| Crystal | Space group | System | experiment | Functional | Result |
|---|---|---|---|---|---|
| orthorhombic ordered Hf₀.₅Zr₀.₅Ni | Amm2, No. 38 | - | - | HSE06 | calculated bandgap 0.00 eV |
| tetragonal ordered In₀.₇₅Ga₀.₂₅Bi | P4̄m2, No. 115 | - | - | HSEsol | calculated bandgap 0.00 eV |
| tetradymite-type Bi2Te2Se | R-3m | +3.6% shear strain between [11-20] and [1-100] | - | r2SCAN+D4 | strain energy per atom 3.682 meV/atom; shear stress τ 0.984 GPa |
| rhombohedral GaV₂C | R3m, No. 160 | - | - | HSE06 | D(E) averaged from about 0.2 eV below to about 0.2 eV above EF 0.415 states/eV per atom; average band velocity magnitude at EF 4.227 10⁵ m/s |
| HfZrMo4 | F-43m | on the lattice of HfZrCo4 | - | HSE06 | D(E) averaged from about 0.2 eV below to about 0.2 eV above EF 0.402 states/eV per atom |
| Al2PAs | P3m1 | -1.2% biaxial strain in the (0001) plane | - | r²SCAN | wavenumber of the lowest-lying optical phonon at the Brillouin zone centre (negative if imaginary) 93.30 cm⁻¹; isotropic average of the lattice thermal conductivity tensor at 300 K 63.14 W/m·K; lattice thermal conductivity perpendicular to the c axis at 300 K 69.89 W/m·K; phonon thermal conductivity along the c-axis at 300 K 49.66 W/m·K; orientation-averaged phonon thermal conductivity at 300 K for isotopically pure material 63.14 W/m·K |
| tetragonal Ni₄Fe | I4/m, No. 87 | - | - | GGA-PBEsol | polycrystalline longitudinal sound velocity 6.297 km/s; polycrystalline transverse sound velocity 3.376 km/s; ΘD (elastic) 511.8 K |
| trigonal MgCa₂Te₃ | P3̄m1, No. 164 | - | - | PBEsol+D3(BJ) | volume 28.4 A^3/atom |
| hexagonal zinc telluride | P6₃mc, No. 186 | (101̄0)-plane biaxial strain: +1.2% | ZnTe (P63mc): band gap = 2.3 eV (nanostructure, micro-photoluminescence of single nanowires at room temperature) | DD-r2SCANH | calculated bandgap 2.41 eV |
| Rb2NbSeI2Br3 | Fmm2 | - | - | LDA | ΔHf -1.40 eV per atom |
| rhombohedral zinc tin nitride | R3̄m, No. 166 | - | - | LDA | volume 11.0 A^3/atom |
| cubic CuSc₃O | Pm3̄m, No. 221 | - | - | MS0 | ΔHf -1.34 eV per atom |
| Y2TeSeF2 | C2/m | -0.5% biaxial strain in the (010) plane | - | GGA-PBEsol | calculated bandgap 0.71 eV |
| tetragonal InRh₂Fe | P4/mmm, No. 123 | - | - | r2SCAN+rVV10 | volume 14.8 A^3/atom |
| cubic lithium zinc arsenide | F4̄3m, No. 216 | using the LiZnP cell parameters | unstrained LiZnAs (F-43m): band gap = 1.5 eV (direct) | r²SCAN | calculated min. direct gap 1.812 eV |
| tetragonal K₂Mg₂SbBi | P4mm, No. 99 | - | - | GGA-PBEsol | Hill-averaged shear modulus GH 14.28 GPa; polycrystalline Young's modulus (Hill) 35.47 GPa; elastic modulus C11 53.21 GPa; elastic modulus C12 7.29 GPa; elastic modulus C13 13.15 GPa |